Computed values

SrCa4O5(010) slab (space group C2/m, monoclinic), 3.4 Å film by HISS => calculated E_gap 3.94 eV
WCo8(001) slab (space group I4/mmm, tetragonal), 3.5 Å film by HSEsol => calculated E_gap 0.00 eV
AgAlO2 (space group Pna21) by GW (G0W0 from PBEsol) => calculated E_gap 2.12 eV; vs measured: band gap = 2.83 eV
YAuO (space group P4/nmm), (100) surface, 9.5 Å film by hybrid DFT (HSE06) => calculated E_gap 0.39 eV
W3MoC4, (100)-cut slab, about 7 Å thick ({11-20} on the underlying hexagonal axes) by DFT (r2SCAN) => calculated E_gap 0.00 eV
Zr2N(110) slab (space group I41/amd, tetragonal), 7.9 Å film by hybrid DFT (HSE06) => calculated E_gap 0.00 eV
CsRu2As2(101) slab (space group I4/mmm, tetragonal), 3.9 Å film by hybrid DFT (HSE06) => calculated E_gap 0.00 eV
MgAgBi, (110)-cut slab, about 12 Å thick, with Cu for the outermost Ag by hybrid DFT (HSE06) => calculated E_gap 0.00 eV
Rb2ZrCl4Br2(101) slab (space group I4/m, tetragonal), 11.9 Å film by hybrid DFT (HSE06) => calculated E_gap 4.58 eV; vs measured: bulk Rb2ZrCl4Br2 (alloy, Fm-3m): optical gap = 3.78 eV (optical band gap)
Sr2CaI6 (space group C2/m), sheet, 1 layer by HISS => calculated E_gap 5.63 eV
Cd2Zn4STe5 (space group Cm, monoclinic) by evGW0@r²SCAN => calculated E_gap 1.90 eV
Rb2CdZn2S4(010) slab (space group C2/m, monoclinic), 3.9 Å film by hybrid DFT (HSE06) => calculated E_gap 3.62 eV
La2AsTe (space group R-3m), (11-20) surface, 11.0 Å film by hybrid DFT (HSE06) => calculated E_gap 0.00 eV
Pd7In (space group I4/mmm), (100) surface, 7.8 Å film by DFT-PBEsol => calculated E_gap 0.00 eV
PtCu8(001) slab (space group I4/mmm, tetragonal), 5.4 Å film by DFT (r2SCAN) => calculated E_gap 0.00 eV
CsAsH2(010) slab (space group Cm, monoclinic), 11.9 Å film by hybrid DFT (HSE06) => calculated E_gap 2.52 eV
BaAg4Sb2 (space group P42/mnm), (100) surface, 4.2 Å film by r²SCAN+SOC => calculated E_gap 0.00 eV
FeGa2Al6(10-10) slab (space group P-62m, hexagonal), 18.2 Å film by DFT (r2SCAN) => calculated E_gap 0.00 eV
ScBi7O4S8 (space group I4mm) by r²SCAN+D3(BJ) => calculated E_gap 1.00 eV
TiNb2Mo3 (space group Cmm2, orthorhombic) by HSE03 => calculated E_gap 0.00 eV
purple plague (AuAl2), (311) surface plane, 16.3 Å film by DFT (LDA) => calculated E_gap 0.00 eV; vs measured: bulk AuAl2 (Fm-3m): band gap = 0 eV (a metal, no gap)
YBiO4(010) slab (space group C2/c, monoclinic), 11.0 Å film by vdW-DF3-opt2 => calculated E_gap 1.13 eV
RhCo (space group C2/m), (001) surface, 4.3 Å film by DFT-PBEsol => calculated E_gap 0.00 eV
Ba4Ca5Se3Te6 (space group C2) by MS1 => calculated E_gap 2.05 eV